[HSE03] 3R-MoSSe, 2D slab, 4 layers (remark: doubtful: the step to a band edge, which was taken from another method's bands, may not hold here): calculated E_gap = 0.24 eV [experimental value: MoSSe (Janus 1H monolayer, P3m1): optical gap 1.75 eV (monolayer, 77 K, photoluminescence)]
[HSE06@PBE] t-ZrO2(100) slab, 7.2 Å film: calculated E_gap = 5.39 eV [experimental value: bulk ZrO2 (tetragonal, P42/nmc): band gap 5.8 eV]